DFT results

According to HSE03, CdI2 (space group R-3m) has a calculated lowest direct bandgap of 2.891 eV. Experiment gives CdI2 (P63mc) a smallest direct gap of 3.8 eV (at an unstated temperature, by optical reflectivity, on a single crystal).

According to rev-vdW-DF2, Sn2Ge2SeSTe2 (space group Pm) (+1.5% biaxial strain in the (001) plane) has a unit-cell edge length a of 4.864 Å and a b-axis lattice constant of 4.150 Å.

According to DFT-LDA, AuO2 (space group Cmcm) (+1.5% biaxial strain in the (001) plane) (remark: doubtful: it relaxed to a cell whose proportions differ from the given one's by over 8%) has a volume of 11.8 Å3/atom.

At the GW (G0W0 from PBE) level, In3P2As (space group Imm2) shows a calculated Eg of 0.82 eV.